Simulation summary

Within MACE-MPA-0 (machine-learned potential), C3 Mo4 N1 Ti4 (#107) is found to have a shear modulus (Hill average) of 117.0 GPa, a Young's modulus (Hill average) of 300.2 GPa, an elastic constant C11 of 423.9 GPa, an elastic constant C12 of 148.7 GPa, an elastic constant C13 of 153.6 GPa and an elastic constant C33 of 328.9 GPa.
Within MACE-MPA-0 (machine-learned potential), HfSeH2 (R3m) is found to have a shear modulus (Hill average) of 74.80 GPa, a Young's modulus (Hill average) of 172.5 GPa, an elastic constant C11 of 195.2 GPa, an elastic constant C12 of 45.31 GPa, an elastic constant C13 of 16.34 GPa and an elastic constant C33 of 200.6 GPa.
Within PET-OMAD-S (machine-learned potential), Al1 Li3 P2 (#72) is found to have a shear modulus (Hill average) of 20.09 GPa, a Young's modulus (Hill average) of 52.03 GPa, a Poisson's ratio (Hill average) of 0.295, a longitudinal speed of sound in a polycrystal of 6.025 km/s, a transverse speed of sound in a polycrystal of 3.251 km/s and an elastic Debye temperature of 428.9 K.
Ni2 Sn1 (#227) was studied in PBEsol, where its shear modulus (Hill average) equals 38.98 GPa, its Young's modulus (Hill average) equals 107.8 GPa, its elastic constant C11 equals 175.4 GPa, its elastic constant C12 equals 143.5 GPa, its elastic constant C44 equals 69.86 GPa and its Poisson's ratio (Hill average) equals 0.383.
Within MACE-MPA-0 (machine-learned potential), In1 Pt2 Sc3 (#123) is found to have a shear modulus (Hill average) of 36.24 GPa, a Young's modulus (Hill average) of 96.69 GPa, an elastic constant C11 of 135.4 GPa, an elastic constant C12 of 78.11 GPa, an elastic constant C13 of 84.96 GPa and an elastic constant C33 of 111.2 GPa.
Within MACE-MPA-0 (machine-learned potential), La2OS2 (Ibam) is found to have a shear modulus (Hill average) of 30.99 GPa, a Young's modulus (Hill average) of 82.39 GPa, a Poisson's ratio (Hill average) of 0.329, a longitudinal speed of sound in a polycrystal of 4.797 km/s, a transverse speed of sound in a polycrystal of 2.422 km/s and an elastic Debye temperature of 286.4 K.
AgCuCdSiSe4 (I-4) was studied in PBEsol, where its shear modulus (Hill average) equals 19.95 GPa, its Young's modulus (Hill average) equals 54.21 GPa, its elastic constant C11 equals 83.12 GPa, its elastic constant C12 equals 57.43 GPa and its elastic constant C13 equals 55.04 GPa.
Al1 In3 N3 Sb1 (#160) was studied in MACE-MPA-0 (machine-learned potential) (remark: doubtful: the cell is unstable against strain in DFT), where its shear modulus (Hill average) equals 21.31 GPa, its Young's modulus (Hill average) equals 56.51 GPa, its elastic constant C11 equals 128.1 GPa, its elastic constant C12 equals 66.45 GPa, its elastic constant C13 equals 18.92 GPa and its elastic constant C33 equals 68.31 GPa.
ordered In0.2Ga0.4Al0.4As (#119) was studied in PET-OMAD-S (machine-learned potential), where its shear modulus (Hill average) equals 32.65 GPa, its Young's modulus (Hill average) equals 83.51 GPa, its elastic constant C11 equals 113.4 GPa, its elastic constant C12 equals 26.84 GPa, its elastic constant C13 equals 48.36 GPa and its elastic constant C33 equals 91.97 GPa.
Al3 B1 N2 P2 (#115) was studied in LDA, where its shear modulus (Hill average) equals 100.3 GPa, its Young's modulus (Hill average) equals 247.2 GPa, its elastic constant C11 equals 312.1 GPa, its elastic constant C12 equals 41.82 GPa and its elastic constant C13 equals 113.8 GPa.
Within SevenNet-l3i5 (machine-learned potential), Lu3 S4 (#12) is found to have a shear modulus (Hill average) of 31.46 GPa, a Young's modulus (Hill average) of 80.54 GPa, a highest zone-centre vibration of the computed cell of 329.8 cm⁻¹, a Poisson's ratio (Hill average) of 0.280, a longitudinal speed of sound in a polycrystal of 3.898 km/s and a transverse speed of sound in a polycrystal of 2.155 km/s.
Within PBEsol, Ag2 Ba1 S2 (#141) is found to have a shear modulus (Hill average) of 13.64 GPa, a Young's modulus (Hill average) of 36.69 GPa, an elastic constant C11 of 66.48 GPa, an elastic constant C12 of 10.93 GPa and an elastic constant C13 of 27.18 GPa.
Within MACE-MPA-0 (machine-learned potential), B1 Mg3 N3 (#176) is found to have a shear modulus (Hill average) of 77.57 GPa, a Young's modulus (Hill average) of 191.1 GPa, an energy relative to the P63/mmc structure of 29.58 meV/atom, a Poisson's ratio (Hill average) of 0.231, a longitudinal speed of sound in a polycrystal of 8.747 km/s and a transverse speed of sound in a polycrystal of 5.170 km/s.
Within PBEsol, B3 N2 P1 (#44) is found to have a shear modulus (Hill average) of 251.2 GPa, a Young's modulus (Hill average) of 575.8 GPa, a Poisson's ratio (Hill average) of 0.146, a Vickers hardness (empirical estimate) of 37.94 GPa and a longitudinal speed of sound in a polycrystal of 13.53 km/s.
Within PET-OMAD-S (machine-learned potential), ordered PbHgS1.5Se0.5 (#166) is found to have a shear modulus (Hill average) of 10.16 GPa, a Young's modulus (Hill average) of 28.94 GPa, an elastic constant C11 of 78.48 GPa, an elastic constant C12 of 59.62 GPa, an elastic constant C13 of 52.26 GPa and an elastic constant C33 of 85.68 GPa.
Within MACE-MPA-0 (machine-learned potential), C4 Hf3 Ta1 (#221) is found to have a shear modulus (Hill average) of 223.3 GPa, a Young's modulus (Hill average) of 539.9 GPa, an elastic constant C11 of 634.4 GPa, an elastic constant C12 of 147.0 GPa, an elastic constant C44 of 210.6 GPa and a Poisson's ratio (Hill average) of 0.209.
Within PET-OMat-S (machine-learned potential), As1 K1 Na2 (#59) is found to have a shear modulus (Hill average) of 9.01 GPa, a Young's modulus (Hill average) of 22.49 GPa, a highest zone-centre vibration of the computed cell of 205.2 cm⁻¹, a Poisson's ratio (Hill average) of 0.248, a longitudinal speed of sound in a polycrystal of 3.526 km/s and a transverse speed of sound in a polycrystal of 2.042 km/s.
Co3 Hf2 Ir1 (#166) was studied in PET-OMat-S (machine-learned potential), where its shear modulus (Hill average) equals 84.05 GPa, its Young's modulus (Hill average) equals 219.5 GPa, its elastic constant C11 equals 315.6 GPa, its elastic constant C12 equals 133.2 GPa, its elastic constant C13 equals 134.3 GPa and its elastic constant C33 equals 266.6 GPa.
Within Stillinger-Weber (force field), Cd3 S5 Se1 Zn3 (#156) is found to have a shear modulus (Hill average) of 38.10 GPa, a Young's modulus (Hill average) of 97.80 GPa, an elastic constant C11 of 130.0 GPa, an elastic constant C12 of 48.45 GPa, an elastic constant C13 of 46.38 GPa and an elastic constant C33 of 135.0 GPa.
Al1 Sb1 Se3 (#160) was studied in optB86b-vdW, where its shear modulus (Hill average) equals 18.57 GPa, its Young's modulus (Hill average) equals 47.81 GPa, its elastic constant C11 equals 88.38 GPa, its elastic constant C12 equals 37.88 GPa and its elastic constant C13 equals 18.50 GPa.
Ag2Zn2In2Te3Se3 (P1) was studied in PBEsol, where its shear modulus (Hill average) equals 17.20 GPa, its Young's modulus (Hill average) equals 46.35 GPa, its highest zone-centre vibration of the computed cell equals 213.0 cm⁻¹, its energy of mixing from AgZnInTe3 and AgZnInSe3 in the Cm structure equals 8.653 meV/atom, its Poisson's ratio (Hill average) equals 0.347 and its longitudinal speed of sound in a polycrystal equals 3.548 km/s.
Ti2TaAl9 (Fmmm) was studied in EAM (force field) (remark: doubtful: it relaxed to a cell whose proportions differ from the given one's by over 8%), where its shear modulus (Hill average) equals 15.98 GPa, its Young's modulus (Hill average) equals 44.97 GPa, its Poisson's ratio (Hill average) equals 0.407, its longitudinal speed of sound in a polycrystal equals 4.891 km/s, its transverse speed of sound in a polycrystal equals 1.935 km/s and its elastic Debye temperature equals 254.6 K.
Within SevenNet-l3i5+D3(BJ) (machine-learned potential), Cl1 F1 I1 Sc1 (#160) is found to have a shear modulus (Hill average) of 7.20 GPa, a Young's modulus (Hill average) of 19.66 GPa, an elastic constant C11 of 63.97 GPa, an elastic constant C12 of 53.03 GPa, an elastic constant C13 of 2.90 GPa and an elastic constant C33 of 24.85 GPa.
Within PBEsol, Cd1 N2 Pb1 (#122) is found to have a shear modulus (Hill average) of 36.71 GPa, a Young's modulus (Hill average) of 98.99 GPa, an elastic constant C11 of 133.4 GPa, an elastic constant C12 of 97.10 GPa, an elastic constant C13 of 95.80 GPa and an elastic constant C33 of 134.4 GPa.
Ba4TeSeH4 (Cmmm) was studied in SevenNet-0 (machine-learned potential), where its shear modulus (Hill average) equals 12.22 GPa, its Young's modulus (Hill average) equals 32.78 GPa, its highest zone-centre vibration of the computed cell equals 782.9 cm⁻¹, its energy of mixing from Ba2TeH2 and Ba2SeH2 in the I4/mmm structure equals 4.076 meV/atom, its Poisson's ratio (Hill average) equals 0.342 and its longitudinal speed of sound in a polycrystal equals 3.283 km/s.
Sn2 Zr1 (#63) was studied in MACE-MPA-0 (machine-learned potential), where its shear modulus (Hill average) equals 56.72 GPa, its Young's modulus (Hill average) equals 141.9 GPa, its Poisson's ratio (Hill average) equals 0.251, its longitudinal speed of sound in a polycrystal equals 4.655 km/s, its transverse speed of sound in a polycrystal equals 2.683 km/s and its elastic Debye temperature equals 311.5 K.
Ga1 Lu3 Zn2 (#123) was studied in PET-OMat-S (machine-learned potential), where its shear modulus (Hill average) equals 32.57 GPa, its Young's modulus (Hill average) equals 83.70 GPa, its elastic constant C11 equals 84.46 GPa, its elastic constant C12 equals 53.85 GPa, its elastic constant C13 equals 55.11 GPa and its elastic constant C33 equals 86.48 GPa.
Br2 S1 Sr2 (#166) was studied in PET-OMAD-S+D3(BJ) (machine-learned potential), where its shear modulus (Hill average) equals 13.20 GPa, its Young's modulus (Hill average) equals 33.94 GPa, its elastic constant C11 equals 55.13 GPa, its elastic constant C12 equals 16.66 GPa, its elastic constant C13 equals 17.21 GPa and its elastic constant C33 equals 32.09 GPa.
zinc-blende BAs was studied in r2SCAN, where its shear modulus (Hill average) equals 136.8 GPa, its Young's modulus (Hill average) equals 310.9 GPa, its elastic constant C11 equals 290.3 GPa, its elastic constant C12 equals 68.18 GPa, its elastic constant C44 equals 157.3 GPa and its highest zone-centre vibration of the computed cell equals 739.1 cm⁻¹. Measurements on it find a shear modulus of 128 GPa (zincblende, single crystal, averaged), a Young's modulus of 388 GPa (cubic, single crystal), a C11 of 291 GPa (single crystal, 295 K, picosecond interferometry), a C12 of 79.5 GPa (cubic, single crystal, 298 K) and a C44 of 149 GPa (zinc blende, single crystal, 300 K, picosecond ultrasonics with literature bulk modulus).
Al1 In1 O4 Zn1 (#74) was studied in PET-MAD-S 1.6 (machine-learned potential), where its shear modulus (Hill average) equals 81.50 GPa, its Young's modulus (Hill average) equals 211.4 GPa, its Poisson's ratio (Hill average) equals 0.297, its longitudinal speed of sound in a polycrystal equals 6.955 km/s, its transverse speed of sound in a polycrystal equals 3.740 km/s and its elastic Debye temperature equals 558.3 K.
ordered Ga0.5Al0.5As0.5Sb0.5 (#156) was studied in PET-OMat-S (machine-learned potential), where its shear modulus (Hill average) equals 31.83 GPa, its Young's modulus (Hill average) equals 79.80 GPa, its elastic constant C11 equals 101.5 GPa, its elastic constant C12 equals 36.57 GPa, its elastic constant C13 equals 24.07 GPa and its elastic constant C33 equals 113.2 GPa.
Cd2 Hg1 S2 Te1 (#44) was studied in PBEsol, where its shear modulus (Hill average) equals 15.60 GPa, its Young's modulus (Hill average) equals 42.62 GPa, its Poisson's ratio (Hill average) equals 0.366, its longitudinal speed of sound in a polycrystal equals 3.461 km/s, its transverse speed of sound in a polycrystal equals 1.591 km/s and its elastic Debye temperature equals 176.3 K.